Formula & Space group & System & experimental value & Method & Result \\
\hline
SnHgRb2Te4 & I-42m, tetragonal & - & - & HSEsol & formation energy per atom -0.67 eV/atom \\
WNb2Ba4O12 & R3m, rhombohedral & - & - & r²SCAN & ρ_calc 6.78 g/cm^3; E_compound − E_competing phases -2 meV atom⁻¹; atomisation energy per atom 6.42 eV/atom \\
IrFeRa3O7 & I4mm, tetragonal & - & - & r2SCAN+U & formation energy per atom -2.11 eV/atom \\
RuKO3 & Fd-3m, cubic & - & - & r²SCAN & ρ_calc 4.56 g/cm^3; E_compound − E_competing phases 14 meV atom⁻¹; atomisation energy per atom 4.51 eV/atom \\
wurtzite-derived Mg2SbN3 & - & - & - & r2SCAN+rVV10 & volume 13.4 Å³/atom \\
CdXe2Br2 & P-3m1 & - & - & r2SCAN+rVV10 & formation energy per atom -0.69 eV/atom \\
TaKRb2Se4 & I-42m, tetragonal & - & - & r²SCAN & magnetic moment 0.00 μB/atom \\
ZrSbO3F3 & R3, rhombohedral & - & - & r²SCAN & modulus of rigidity (G) 40 GPa; modulus of elasticity 83 GPa \\
Fe2RbTe3 & Cmcm, orthorhombic & - & - & r2SCAN+rVV10 & formation energy per atom -0.47 eV/atom \\
UO2Cl & Pmma, orthorhombic & - & - & r2SCAN+rVV10 & ρ_calc 6.13 g/cm^3; E_compound − E_competing phases 11 meV atom⁻¹; atomisation energy per atom 6.34 eV/atom \\
MoScLa2O6 & P2_1/c, monoclinic & - & - & r²SCAN & ρ_calc 6.42 g/cm^3; atomisation energy per atom 6.77 eV/atom \\
CuOs2NbTi4 & P4/mmm, tetragonal & - & - & r²SCAN & bulk modulus K 195 GPa \\
α-Al2O3 & R-3c & - & volume 8.47 Å³/atom (300 K, diffraction) & HSE & volume 8.5 Å³/atom \\
HBO2 & P2_12_12_1, orthorhombic & - & - & G₀W₀@r2SCAN & calculated lowest direct G₀W₀ quasiparticle gap including SOC 10.50 eV; calculated ΔEg (direct minus fundamental, SOC-corrected G0W0) 0.00 eV \\
Ir2Mg2TmLi5 & R-3m, rhombohedral & - & - & GGA-PBE & volume 18.1 Å³/atom \\
Pb3(CO3)2(OH)2 & C2 & - & - & r2SCAN+rVV10 & ρ_calc 7.05 g/cm^3; E_compound − E_competing phases -16 meV atom⁻¹; atomisation energy per atom 4.91 eV/atom \\
VTiN & P4/nmm, tetragonal & - & - & r²SCAN & magnetic moment 0.00 μB/atom \\
MnNbO4 & I41md & transition: Curie & MnNbO4 (rutile, P42/mnm): Curie-Weiss temperature -60 K (fit 78 to 295 K, magnetic susceptibility) & LDA force theorem & Curie-Weiss temperature ΘCW from force-theorem exchange parameters -280 K \\
chalcopyrite AlCuS2 & I-42d, tetragonal & - & - & HSEsol & magnetic moment 0.00 μB/atom \\
BiRbO3 & P3, trigonal & compare: structure & - & LDA against the same structure & LDA energy relative to the lower-energy structure reported for its trial 28 meV atom⁻¹ \\
Rb3Ni3PtO8 & C2/m & - & - & r2SCAN+U & ρ_calc 6.17 g/cm^3; E_compound − E_competing phases 75 meV atom⁻¹; electronic DOS g(EF) 0.02 per eV per atom \\
B2AsN & I-42d, tetragonal & - & - & HSE & calculated Eg (direct) 3.03 eV \\
AuCsO2 & Cmcm, orthorhombic & - & - & HSE06 with spin-orbit coupling & difference between the direct and fundamental band gaps (HSE06+SOC) 0.35 eV; SOC-induced band gap narrowing (HSE06) -0.04 eV \\
ZnMgGd4 & P4/mmm, tetragonal & - & - & GGA-PBE & ρ_calc 6.98 g/cm^3; E_compound − E_competing phases 16 meV atom⁻¹; atomisation energy per atom 3.03 eV/atom; electronic DOS g(EF) 1.13 per eV per atom \\
Ni6Ta7 & R-3m, rhombohedral & - & - & GGA-PBE & formation energy per atom -0.28 eV/atom \\
GdAlGeH & P3m1 & - & - & r²SCAN & formation energy per atom -0.49 eV/atom \\
Sc2CuHg & Fm-3m & - & - & r2SCAN, at 300 K with vibrations & r2SCAN volume at 300 K including vibrational effects 19.56 Å³/atom \\
Hg5Cs2Br2Cl10 & C2/m, monoclinic & gap: HSE06 & - & the Bethe-Salpeter equation (on r2SCAN's bands, from HSE06's gap) & excitation energy of the lowest bright exciton (using the HSE06 band gap) 2.91 eV \\
OsCrBa2O6 & P-6m2, hexagonal & - & - & r2SCAN+U & largest site-resolved magnetic moment 2.27 μB; μ0M 0.00 T; energy gain of the FM state over the most stable alternative spin configuration -157 meV per magnetic atom \\
Mn2SbN3 & Amm2, orthorhombic & - & - & GGA-PBE & ρ_calc 5.97 g/cm^3; E_compound − E_competing phases 310 meV atom⁻¹; atomisation energy per atom 4.28 eV/atom; electronic DOS g(EF) 0.39 per eV per atom \\
Ba2AlTaO6 & Fm-3m & - & - & GGA-PBE & magnetic moment 0.00 μB/atom \\
Th2Re5Si5 & Amm2 & - & - & r²SCAN & magnetic moment 0.00 μB/atom \\